{"compound": "rock-salt HfC", "space_group": "Fm-3m", "system": "+1% uniaxial strain along [110]", "method": "PBEsol", "mean atomic volume [Å^3/atom]": 12.3}
{"compound": "copper dialuminide (CuAl2)", "space_group": "No. 71", "expt.": "CuAl2 (I4/mcm): volume 14.96 Å³/atom (diffraction)", "method": "LDA", "mean atomic volume [Å^3/atom]": 13.8}
{"compound": "ordered SrLaAgSe0.5S2.5", "space_group": "No. 8", "method": "SevenNet-0 (machine-learned potential)", "mean atomic volume [Å^3/atom]": 25.9}
{"compound": "ordered Cd0.25Hg0.75Te0.75Se0.25", "space_group": "No. 8", "method": "PBEsol", "mean atomic volume [Å^3/atom]": 32.9}